Calculated properties

[r²SCAN] polar orthorhombic (Pca21) Hf0.25Zr0.75O2 with Y on 6.25% of the cation sites and compensating vacancies on 1.56% of the O sites, stress-free, one quasi-random Zr23Hf7Y2O63 cell: a = 5.288 Å, b lattice parameter = 5.077 Å, unit-cell parameter c = 5.116 Å
[PBEsol] rs-CaO (16-f.u. supercell, 2 Ca replaced with Sr), one quasi-random cell, stress-free, space group Fmmm, pseudocubic axes a ≤ b ≤ c (remark: not checked against measurements): lattice constant a = 4.814 Å, b-axis lattice constant = 4.814 Å, c-axis length = 4.814 Å, V/f.u. = 27.88 Å^3, maximum absolute deviation of the lattice angles α, β, γ from 90° = 0.1 degrees
[r²SCAN+rVV10] Be+Zr co-substituted GaN in the zinc blende structure (cation site fractions: Be 4.17%, Zr 4.17%), stress-free, one quasi-random Ga44Be2Zr2N48 cell (remark: not checked against measurements): a = 4.492 Å
[r²SCAN+rVV10] layered hexagonal (held flat) GaN with Mg on 8.33% of the cation sites and Si on 8.33% of the cation sites, clamped to the wurtzite phase's (0001) plane at 0% biaxial strain, one quasi-random Ga40Mg4Si4N48 cell (remark: not checked against measurements): a = 3.170 Å, unit-cell parameter c = 4.961 Å
[HSE06] wurtzite GaN alloyed with Be and Si at 4.17% and 4.17% of the cation sites, respectively, stress-free, one quasi-random Ga44Be2Si2N48 cell (remark: not checked against measurements): a = 3.160 Å, unit-cell parameter c = 5.138 Å
[r²SCAN] Zn-Ge co-doped h-BN-like GaN (12.5% Zn, 12.5% Ge of cation sites), constrained to be planar, stress-free, one quasi-random Ga36Zn6Ge6N48 cell (remark: not checked against measurements): a = 3.306 Å, unit-cell parameter c = 4.738 Å
[r²SCAN] wurtzite ZnO alloyed with Li and Y at 8.33% and 8.33% of the cation sites, respectively, stress-free, one quasi-random Zn40Li4Y4O48 cell (remark: not checked against measurements): a = 3.291 Å, unit-cell parameter c = 5.166 Å
[LDA] Li-doped ZnO in the planar-constrained layered hexagonal phase (8.33% cation substitution, compensating vacancies at 4.17% of O sites), stress-free, one quasi-random Zn44Li4O46 cell (remark: not checked against measurements): a = 3.383 Å, unit-cell parameter c = 4.352 Å
[LDA] Zn+Sn co-substituted GaN in the zinc blende structure (cation site fractions: Zn 25%, Sn 25%), stress-free, one quasi-random Ga24Zn12Sn12N48 cell (remark: not checked against measurements): a = 4.585 Å
[r²SCAN+rVV10] rock salt AlN with Be on 25% of the cation sites and Si on 25% of the cation sites, stress-free, one quasi-random Al24Be12Si12N48 cell (remark: not checked against measurements): a = 3.962 Å
[PBEsol] polar orthorhombic (Pca21) ZrO2 with Y on 12.5% of the cation sites and compensating vacancies on 3.12% of the O sites, (001) film at 0% biaxial strain, one quasi-random Zr28Y4O62 cell (remark: not checked against measurements; a more distorted form of the stress-free polar phase is lower): a = 5.268 Å, b lattice parameter = 5.090 Å, unit-cell parameter c = 5.140 Å
[LDA] polar orthorhombic (Pca21) HfO2 with Sc on 12.5% of the cation sites and compensating vacancies on 3.12% of the O sites, (001) film at 0% biaxial strain, one quasi-random Hf28Sc4O62 cell (remark: not checked against measurements): a = 5.154 Å, b lattice parameter = 4.986 Å, unit-cell parameter c = 5.008 Å
[LDA] perovskite BaZrO3 with 2 Sc for Zr and 1 O vacancy in 8 formula units, lowest arrangement found, stress-free, space group Amm2, pseudocubic axes a ≤ b ≤ c (remark: not checked against measurements): lattice constant a = 4.129 Å, b-axis lattice constant = 4.129 Å, c-axis length = 4.137 Å, V/f.u. = 70.54 Å^3, mean metal–anion–metal bridging angle between octahedra = 169.4 degrees, maximum absolute deviation of the lattice angles α, β, γ from 90° = 0.1 degrees
[r²SCAN] wz-ZnO with a cation-site Ca concentration of 25%, (0001) film at -2% biaxial strain, one quasi-random Zn36Ca12O48 cell (remark: not checked against measurements): a = 3.311 Å, unit-cell parameter c = 5.376 Å
[r²SCAN] PdSi (space group Pnma), MnP-type structure, axes b < a < c: lattice constant a = 5.580 Å, b lattice parameter = 3.454 Å, c-axis length = 6.128 Å; vs lab value: a = 5.617, b = 3.391, c = 6.153 Å (diffraction, on the paper's own axes)
[LDA] Ruddlesden-Popper Ba5Sn4O13, stress-free, space group I4/mmm, the ideal Ruddlesden-Popper cell's axes a ≤ b (remark: this method missed its lab check): lattice constant a = 4.093 Å, b-axis lattice constant = 4.093 Å, c-axis length = 37.554 Å, V/f.u. = 314.55 Å^3
[r²SCAN] Hf0.5Zr0.5O2:(Ca,Ta) in the polar Pca2₁ phase, on 3.12% and 6.25% of cation sites respectively, stress-free, one quasi-random Zr15Hf14Ta2CaO64 cell (remark: not checked against measurements): a = 5.269 Å, b lattice parameter = 5.048 Å, unit-cell parameter c = 5.080 Å
[r²SCAN+rVV10] zinc blende AlN with Sr on 4.17% of the cation sites and Ti on 4.17% of the cation sites, stress-free, one quasi-random Al44Sr2Ti2N48 cell (remark: not checked against measurements): a = 4.422 Å
[LDA] Si-doped layered hexagonal AlN with charge-compensating cation vacancies (Si on 6.25%, vacancies on 2.08% of cation sites), layers held flat, clamped to the wurtzite phase's (0001) plane at +3% biaxial strain, one quasi-random Al44Si3N48 cell (remark: not checked against measurements): a = 3.172 Å, unit-cell parameter c = 4.218 Å
[PBEsol] anatase-type TiO2 with Ti-site co-doping by 1 Y and 1 P per 16 formula units, lowest arrangement found, stress-free, space group Pm, the ideal anatase cell's axes a ≤ b (remark: not checked against measurements): lattice constant a = 3.703 Å, b-axis lattice constant = 3.855 Å, c-axis length = 9.804 Å, V/f.u. = 34.98 Å^3, maximum absolute deviation of the lattice angles α, β, γ from 90° = 0.1 degrees
[LDA] Zn-Sn co-doped h-BN-like GaN (12.5% Zn, 12.5% Sn of cation sites), constrained to be planar, stress-free, one quasi-random Ga36Zn6Sn6N48 cell (remark: not checked against measurements): a = 3.326 Å, unit-cell parameter c = 4.747 Å
[PBEsol] ZnO in the NaCl (B1) structure containing 4.17% sodium and 4.17% yttrium on the metal sites, stress-free, one quasi-random Zn44Na2Y2O48 cell (remark: not checked against measurements): a = 4.302 Å
[r²SCAN] polar orthorhombic (Pca21) ZrO2 with Sr on 6.25% of the cation sites and Ta on 12.5% of the cation sites, stress-free, one quasi-random Zr26Ta4Sr2O64 cell (remark: not checked against measurements): a = 5.303 Å, b lattice parameter = 5.081 Å, unit-cell parameter c = 5.134 Å
[LDA] perovskite BaZrO3:Sc,Nb (1 Sc_Zr + 1 Nb_Zr per 8 f.u.), lowest arrangement found, stress-free, space group C2/m, pseudocubic axes a ≤ b ≤ c (remark: not checked against measurements): lattice constant a = 4.124 Å, b-axis lattice constant = 4.128 Å, c-axis length = 4.128 Å, V/f.u. = 70.26 Å^3, mean metal–anion–metal bridging angle between octahedra = 171.9 degrees, maximum absolute deviation of the lattice angles α, β, γ from 90° = 0.1 degrees
[r²SCAN] ZrO2:(Ge,Ti) in the polar Pca2₁ phase, on 6.25% and 6.25% of cation sites respectively, stress-free, one quasi-random Zr28Ge2Ti2O64 cell (remark: not checked against measurements; the polar phase is strongly distorted): a = 5.343 Å, b lattice parameter = 5.033 Å, unit-cell parameter c = 5.079 Å
[PBEsol] ZrN (space group No. 225), under a constant hydrostatic pressure of 4 GPa: lattice constant a = 4.531 Å; vs lab value: ZrN (rocksalt, Fm-3m) at ambient pressure: a = 4.585 Å (diffraction)
[PBEsol] Ca-Hf co-doped h-BN-like GaN (8.33% Ca, 8.33% Hf of cation sites), constrained to be planar, clamped to the wurtzite phase's (0001) plane at +2% biaxial strain, one quasi-random Ga40Ca4Hf4N48 cell (remark: not checked against measurements): a = 3.331 Å, unit-cell parameter c = 4.821 Å
[LDA] Ca+Ge co-substituted GaN in the zinc blende structure (cation site fractions: Ca 4.17%, Ge 4.17%), stress-free, one quasi-random Ga44Ca2Ge2N48 cell (remark: not checked against measurements): a = 4.483 Å
[r²SCAN+rVV10] layered hexagonal (held flat) GaN with Sr on 4.17% of the cation sites and Hf on 4.17% of the cation sites, stress-free, one quasi-random Ga44Sr2Hf2N48 cell (remark: not checked against measurements): a = 3.359 Å, unit-cell parameter c = 4.719 Å
[r²SCAN] La-doped layered hexagonal ZnO with charge-compensating cation vacancies (La on 4.17%, vacancies on 2.08% of cation sites), layers held flat, stress-free, one quasi-random Zn45La2O48 cell (remark: not checked against measurements): a = 3.441 Å, unit-cell parameter c = 4.505 Å
[r²SCAN+rVV10] perovskite BaTiO3 with 1 Ca for Ba and 1 Hf for Ti in 8 formula units, one quasi-random cell, stress-free, space group R3m, pseudocubic axes a ≤ b ≤ c (remark: not checked against measurements): lattice constant a = 4.012 Å, b-axis lattice constant = 4.012 Å, c-axis length = 4.012 Å, V/f.u. = 64.56 Å^3, mean metal–anion–metal bridging angle between octahedra = 172.6 degrees, maximum absolute deviation of the lattice angles α, β, γ from 90° = 0.2 degrees
[PBEsol] layered hexagonal (held flat) AlN with B on 8.33% of the cation sites and La on 8.33% of the cation sites, stress-free, one quasi-random Al40B4La4N48 cell (remark: not checked against measurements): a = 3.373 Å, unit-cell parameter c = 4.281 Å